- HoRh3Si7 in R-3c: r2SCAN+rVV10 average volume per atom 15 Å^3/atom
- Ba4P2O in P2_1/c: HSEsol average volume per atom 31 Å^3/atom
- Sr3Al3TaSi2O14 in P321: r2SCANh average volume per atom 13 Å^3/atom
- Ti2VPd in P4/mmm: r2SCAN average volume per atom 15 Å^3/atom
- Y5CSe4 in I4/m: rev-vdW-DF2 average volume per atom 22 Å^3/atom
- Pt3Pb2Te2 in Pmmn: r2SCAN average volume per atom 25 Å^3/atom
- Sr3MgTa2O9 in P-3m1: r2SCAN average volume per atom 13 Å^3/atom
- BaV2O6 in C222: LDA average volume per atom 15 Å^3/atom
- Ca6TiO8 in Fm-3m: r2SCAN+rVV10 average volume per atom 14 Å^3/atom
- Ta2O2(Se2O5)(SeO3)2 in Pc: r2SCAN+rVV10 average volume per atom 14 Å^3/atom
- AgCd2GaS4 in Pmn2_1: HSE06 average volume per atom 24 Å^3/atom [measured: volume = 23.30 Å³/atom (293 K, diffraction)]
- Ba2SrO3 in Immm: r2SCAN+rVV10 average volume per atom 20 Å^3/atom
- ScTi4N4 in I4/m: r2SCAN average volume per atom 11 Å^3/atom
- Ba3SbBO3 in P6_3/mmc: r2SCAN average volume per atom 25 Å^3/atom
- α-SnO in P4/nmm: r2SCAN+rVV10 average volume per atom 17 Å^3/atom [measured: volume = 17.48 Å³/atom (diffraction)]
- Mg3Fe2O7 in Cmc2_1: r2SCAN+U average volume per atom 10 Å^3/atom
- Bi2In3S7 in Cmc2_1: r2SCAN+rVV10 average volume per atom 25 Å^3/atom
- ErBiCl6 in C2: r2SCAN+rVV10 average volume per atom 30 Å^3/atom
- Sr2RuTaO6 in P2_1/c: r2SCAN average volume per atom 13 Å^3/atom
- NaMg4Ga in Pmma: r2SCAN average volume per atom 24 Å^3/atom
- Sc4Zn in C2/m: r2SCAN average volume per atom 23 Å^3/atom
- MnCo5Ga6 in Immm: r2SCAN average volume per atom 12 Å^3/atom
- Be2TeS in I-42d: HSE06+D3 average volume per atom 17 Å^3/atom
- Nd2MgSnO6 in P2_1/c: HSE06 average volume per atom 13 Å^3/atom
- SnTe2 in I-42d: HSE06+D3 average volume per atom 35 Å^3/atom
- Ti3PdC2 in P6_3/mmc: r2SCAN average volume per atom 12 Å^3/atom
- Ca2Rh3P in R-3m: r2SCAN average volume per atom 17 Å^3/atom
- Mg4Te3S in R3m: r2SCAN+rVV10 average volume per atom 30 Å^3/atom
- SmAlO3 in Pnma: r2SCAN average volume per atom 10 Å^3/atom [measured: volume = 10.46 Å³/atom (diffraction)]
- stannite-type CuZn2GaS4: HSE06 average volume per atom 19 Å^3/atom [measured: volume = 19.03 Å³/atom (299 K, diffraction)]
- Sr2Au3Bi in Pmmn: r2SCAN average volume per atom 28 Å^3/atom
- Ca3Cu4Sn4 in Immm: r2SCAN average volume per atom 21 Å^3/atom